At the PBEsol level, Ti₂Ni (#139) shows an average volume per atom of 14 Å^3/atom. When Ti2Ni (Fd-3m) is measured, the volume is 14.94 Å³/atom (diffraction).
At the HSE06 level, Zr₄ZnC₂Sb (#187) shows a density of states N(E) averaged over approximately EF ± 0.2 eV of 0.406 states/eV per atom.
At the PET-MAD-S 1.6 (machine-learned potential) level, In₂Ga₃AlAs₆ (#115) shows an average lattice thermal conductivity at 300 K of 17.13 W/(m K), a phonon thermal conductivity perpendicular to the c-axis at 300 K of 20.02 W/(m K), a lattice thermal conductivity in the c direction at 300 K of 11.33 W/(m K) and a mean κ_lat of the monoisotopic crystal at T = 300 K of 17.26 W/(m K).
According to PBEsol, CuYGe (P63mc) (remark: without LO-TO splitting) has a highest-frequency Γ mode without LO–TO splitting of 233 cm^-1.
According to HSE06, Ga₂SeS (#10) (remark: without LO-TO splitting) has a highest-frequency Γ mode without LO–TO splitting of 372 cm^-1. When GaSe0.5S0.5 (alloy, layered hexagonal, P63/mmc) is measured, the highest zone-centre phonon is 340 cm⁻¹ (Raman spectroscopy).
According to PBEsol, Rb₃Sc₂AlSb₃H₃ (#146) has a vt (polycrystal) of 1.553 km/s and a Debye temperature from elastic constants of 168.9 K.
At the PBEsol level, MoP (#187) (-2% biaxial strain in the (11-20) plane) shows a lowest zone-center optical phonon frequency (negative if imaginary) of 426.3 cm^-1, an electron-phonon mass enhancement parameter λ of 0.264 and an electron mean free path λ (300 K) of 11.46 nm.
At the HSEsol+SOC level, MoPtAl₂ (#123) (-1% biaxial strain in the (001) plane) shows a calculated VBM–CBM gap of 0.0 eV.
At the HSE06 level, SrCuO₂ (#63) (-1% biaxial strain in the (010) plane) shows an average volume per atom of 14 Å^3/atom.
According to PBEsol, Sc4TiVNi6 (C2/m) (at 15 GPa) has an average volume per atom of 13 Å^3/atom.
According to r2SCAN+D3(BJ), K₃H₂F (#71) (at 4.5 GPa) (remark: without LO-TO splitting) has a highest-frequency Γ mode without LO–TO splitting of 860 cm^-1.
According to HSE06, Mg₂ZnS₃ (#164) has a calculated Eg (direct) of 3.301 eV.